First-principles data

At the DFT (LDA) level, orthorhombic ordered SnS0.8Se0.2 (Immm, No. 71) (-2% (001) biaxial strain) shows a volume per atom of 23.0 A^3/atom.

At the DFT-PBEsol level, Sr2HfTiO6 (Pmm2) (-1.5% biaxial strain in the (010) plane) (remark: doubtful) shows a directional harmonic mean hole mass ⟨1/mh*⟩⁻¹ of 1.390 m_0.

According to GFN1-xTB (tight binding), hexagonal boron nitride (+1% uniaxial deformation along [11-20]) has a volume per atom of 9.3 A^3/atom. In experiments on unstrained BN (P63/mmc), the volume is 9.04 Å³/atom (diffraction).

At the DFT-r2SCAN level, rhombohedral TiWMoC2 (R3m, No. 160) shows a ΔEf of -0.28 eV/atom.